First-principles data

We ran r²SCAN on CdZnMnTe3 [Imm2] and found that its V/N is 31.6 Å3/atom. When Co2Al3 [P-3m1, trigonal] is calculated with r²SCAN, the V/N is 13.4 Å3/atom. When B3 beryllium selenide is calculated with r²SCAN, the V/N is 17.2 Å3/atom. When Ca2CuNiN2 [Pmmm, orthorhombic] is calculated with r²SCAN, the V/N is 14.9 Å3/atom. When α-RbN3 [I4/mcm] is calculated with r2SCAN+rVV10, the V/N is 18.0 Å3/atom. We ran r2SCAN+U on LuMnO3 (lutetium manganite) [Pnma, orthorhombic] and found that its V/N is 11.0 Å3/atom. Measurements on LuMnO3 (P63cm) find a volume of 11.98 Å³/atom (diffraction). When Li2Ni3F8 [C2/m, monoclinic] is calculated with r2SCAN+U, the V/N is 11.1 Å3/atom. When CaTi2Ir2 [I4/mmm] is calculated with r²SCAN, the V/N is 19.4 Å3/atom. We ran r²SCAN on LiMn(CO3)2 [P-1, triclinic] and found that its V/N is 9.3 Å3/atom. When ZnBeSe2 [I-42d, tetragonal] is calculated with r²SCAN, the V/N is 19.8 Å3/atom. We ran r²SCAN on TaPd [P4/nmm, tetragonal] and found that its V/N is 16.4 Å3/atom. When MgHgSeS [R3m, rhombohedral] is calculated with r2SCAN+rVV10, the V/N is 25.7 Å3/atom. We ran r2SCAN+rVV10 on Sb6O13 [Imm2, orthorhombic] and found that its V/N is 14.3 Å3/atom. When MnCoAl5 [Cmcm] is calculated with r²SCAN, the V/N is 14.1 Å3/atom. We ran r²SCAN on V3CAs [Cmcm] and found that its V/N is 12.0 Å3/atom. Measurements on V3CAs (Cmcm) find a volume of 12.21 Å³/atom (diffraction). When Li2AgSb [F-43m, cubic] is calculated with r2SCAN+rVV10, the V/N is 17.8 Å3/atom. Experiment gives it a volume of 17.83 Å³/atom (diffraction).